DFT results

HSE06 predicts that AgPtO3 [Cmmm] has a volume of 12 A^3/atom.
HSE06 predicts that K3TaF8 [P63mc] has a volume of 16 A^3/atom. Measurements on it find a volume of 15.53 Å³/atom (298 K, diffraction).
r2SCAN predicts that HfCuSn [F-43m] has a volume of 19 A^3/atom.
LDA predicts that Li3P [P63/mmc] has a volume of 14 A^3/atom. Experimentally, it has a volume of 14.63 Å³/atom (167 K, diffraction).